Computed values

Formula; Symmetry; System; measured; Method; Remark; Formation energy from the elements [eV atom⁻¹]
Mg₃Er₂Co₂; Pnma, orthorhombic; -; -; DFT (PBE); -; -0.09
Hf₃V₃Al₆C₁₀; P-3m1, trigonal; -; -; DFT (PBEsol); -; -0.37
LiNbO₃; R-3, rhombohedral; R3 order with 57% unlike pairs; LiNbO3 (rhombohedral, R3c): formation enthalpy = -1342 kJ/mol, or -2.782 eV/atom (powder, 298 K, oxide melt solution calorimetry with thermochemical cycle); SevenNet-0 (machine-learned potential); -; -2.42
Y₂SeTe₂; P-6m2, hexagonal; -; -; DFT (r2SCAN); -; -1.64
MgMnS₂; R3m, rhombohedral; -; -; SevenNet-0 (machine-learned potential); not the ground state; -0.98
ordered Sn₀.₅Si₀.₅O₂; I-4, tetragonal; -; -; PBE+D3; doubtful: it includes the strain energy of another functional's geometry; -2.02
ordered MoS₁.₅Se₀.₅; P-3m1, trigonal; -; -; PET-OMat-S (machine-learned potential); doubtful: it includes the strain energy of another functional's geometry; -0.81
tapiolite FeTa₂O₆; -; -; -; PBE+U; -; -2.99